First-principles data

trigonal Mo4SSe7 (P3m1, No. 156), +1.6% biaxial strain in the (0001) plane, other dimensions held / GFN1-xTB (tight binding) (remark: doubtful: it relaxed to a cell whose proportions differ from the given one's by over 8%) / hole mass (harmonic mean over directions) 1.417 m_e / energy relative to the unstrained cell 5.004 meV/atom / mean in-plane stress, positive in tension 2.426 GPa
h-BN (P63/mmc, No. 194) / rev-vdW-DF2 (remark: without LO-TO splitting) / highest zone-center phonon 1346 cm-1 [experimental value: highest zone-centre phonon = 1370 cm⁻¹ (hexagonal, Lorentz oscillator parameters from literature infrared data)]